Calculated properties

| Crystal | Space group | Case | measured | Theory | Result |
|---|---|---|---|---|---|
| ScAlN<sub>2</sub> | R3m | - | - | WC | calculated smallest valence-to-conduction band gap at the same k-point 2.706 eV |
| Li<sub>2</sub>TlAsO<sub>4</sub> | I-42m | - | - | DFT-HSE06 | calculated smallest valence-to-conduction band gap at the same k-point 4.127 eV; directional harmonic mean hole mass ⟨1/m<sub>h</sub>*⟩⁻¹ 1.082 m_0 |
| wurtzite InAs | P63mc | -3% biaxial strain in the (0001) plane | InAs (wurtzite, P63mc): band gap = 0.48 eV (nanostructure, 10 K, polarized photocurrent spectroscopy) | r2SCAN+D4 | calculated smallest valence-to-conduction band gap at the same k-point 0.199 eV |
| InSeH | P1 | - | - | GW (G0W0@HSE06) | calculated smallest valence-to-conduction band gap at the same k-point 2.658 eV |
| K2NiF4-type Rb2MgF4 | I4/mmm | - | - | PBE0 | calculated smallest valence-to-conduction band gap at the same k-point 9.372 eV |
| LiSrN | P4<sub>2</sub>/mmc | - | - | GW (G0W0@r2SCAN) | calculated smallest valence-to-conduction band gap at the same k-point 1.567 eV |
| Cs<sub>5</sub>K<sub>3</sub>S<sub>2</sub>Se<sub>2</sub> | Cm | under uniaxial strain of +1.2% in the [100] direction | - | DD-RSH-CAM | calculated smallest valence-to-conduction band gap at the same k-point 4.075 eV |
| 4H-SnS<sub>2</sub> | - | - | SnS2 (CdI2 type (C6), P-3m1): smallest direct gap = 2.88 eV (direct transition, optical absorption) | DFT (LDA) | calculated smallest valence-to-conduction band gap at the same k-point 1.467 eV |
| Rb<sub>2</sub>HfCl<sub>6</sub> | P-3m1 | at the lattice parameters of Rb<sub>2</sub>TiCl<sub>6</sub> | - | GW (G0W0@HSE06) | calculated smallest valence-to-conduction band gap at the same k-point 7.173 eV |
| MgZnS<sub>2</sub> | P3m1 | under uniaxial strain of +3% in the [1-100] direction | - | RS-DDH | calculated smallest valence-to-conduction band gap at the same k-point 3.989 eV |
| Sn<sub>4</sub>TiS<sub>4</sub>Se<sub>6</sub> | P3m1 | +2.25% equibiaxial strain in (0001) | - | r2SCAN+D3(BJ) | calculated smallest valence-to-conduction band gap at the same k-point 0.570 eV |
| Rb<sub>2</sub>CsRhF<sub>6</sub> | Fm-3m | - | - | DFT-HSE06 | calculated smallest valence-to-conduction band gap at the same k-point 4.818 eV |
| Ba6Se3TeS2 | C2/m | - | - | B3LYP | calculated smallest valence-to-conduction band gap at the same k-point 3.146 eV |
| RbAg<sub>2</sub>H<sub>2</sub>F | I4/mmm | - | - | rSCAN | calculated smallest valence-to-conduction band gap at the same k-point 1.532 eV |
| CaAl<sub>2</sub>O<sub>4</sub> | P2<sub>1</sub>/m | - | - | DSH | calculated smallest valence-to-conduction band gap at the same k-point 8.755 eV |
| SrAu<sub>2</sub>O<sub>4</sub> | I4<sub>1</sub>/a | at the lattice parameters of BaAu<sub>2</sub>O<sub>4</sub> | - | DFT-HSE06 | calculated smallest valence-to-conduction band gap at the same k-point 3.069 eV |